{"formula": "InGa2Sb2As", "sg": "P3m1, trigonal", "case": "(11-20) surface plane, t_film = 6.5 Å", "xc": "PBE", "electron affinity [eV]": 4.41}
{"formula": "WMoTe4", "sg": "P-6m2", "case": "In substituting for Mo, 1 in 4", "xc": "rev-vdW-DF2", "remark": "doubtful", "total spin moment per cell [μ_B]": 0.330, "largest atomic spin magnetic moment [μ_B]": 0.119}
{"formula": "GeCSi10", "sg": "Cm, monoclinic", "xc": "PBE", "polycrystalline transverse sound velocity [km/s]": 4.925, "Debye temperature from elastic constants [K]": 608.8}
{"formula": "MoTe2 (molybdenum(IV) telluride)", "case": "Se_Te center in a sheet, 1 out of 24", "xc": "PBEsol", "a-axis lattice constant [Å]": 3.482, "thickness t measured between outermost atomic centres [Å]": 3.704, "average distance from the dopant site to its 3 nearest neighbors [Å]": 2.523, "relative change in area per atom [%]": -0.571}
{"formula": "MgCd3O4", "sg": "Amm2", "xc": "r2SCAN", "a-axis lattice constant [Å]": 3.513, "unit-cell parameter b [Å]": 8.686, "c lattice constant [Å]": 8.318, "ρ [g/cm³]": 5.568, "mean distance to the closest neighbouring atom [Å]": 2.076, "shortest interatomic contact [Å]": 1.986}
{"formula": "HfPd2", "case": "(110)-oriented slab, t ≈ 10 Å, outermost Pd atoms replaced with Zn", "xc": "PBE", "calculated band-gap energy [eV]": 0.00}
{"formula": "A15 triniobium germanide", "case": "W_Nb center, 1 out of 24", "xc": "r2SCAN+rVV10", "substitutional energy [eV]": 0.43}
{"formula": "CoCuInSb", "sg": "Pmn21, orthorhombic", "xc": "optB86b-vdW", "electronic DOS in a window of about ±0.4 eV centered on the Fermi energy [states/eV per atom]": 0.621}
{"formula": "BP", "sg": "P-6m2", "experiment": "BP (F-43m): volume = 11.77 Å³/atom (diffraction)", "xc": "rev-vdW-DF2", "V/N [Å^3/atom]": 15.9}
{"formula": "face-centered cubic metallic lead", "experiment": "volume = 30.33 Å³/atom (diffraction)", "xc": "MACE-MPA-0 (machine-learned potential)", "V/N [Å^3/atom]": 31.3}
{"formula": "TiNbSi2", "sg": "Immm, orthorhombic", "case": "(100) surface plane, t_film = 5.4 Å", "xc": "MACE-MPA-0 (machine-learned potential)", "γ_surf [J/m²]": 2.00}
{"formula": "Ag3Sn", "sg": "Pmmn, orthorhombic", "experiment": "volume = 18.49 Å³/atom (diffraction)", "xc": "PET-OMat-S (machine-learned potential)", "V/N [Å^3/atom]": 19.5}
{"formula": "ordered W0.5Mo0.5Si2", "sg": "C2/m, monoclinic", "case": "(100) surface plane, t_film = 7.9 Å", "xc": "PBE", "γ_surf [J/m²]": 2.34}
{"formula": "MgGeFe4O8", "sg": "F-43m, cubic", "case": "Vac_O (q = 0) center (next to 3 Fe and 1 Mg), vs. pure elements, 28 atoms/cell", "xc": "PBEsol", "defect formation energy [eV]": 3.41}
{"formula": "MgZnTe2", "sg": "P-4m2", "case": "As substituting for Te, 1 in 16", "xc": "r2SCAN", "substitutional energy [eV]": 1.80}
{"formula": "wolframite nickel(II) tungstate", "case": "(001) surface plane, t_film = 9.7 Å", "xc": "PET-OMat-S (machine-learned potential)", "γ_surf [J/m²]": 1.33}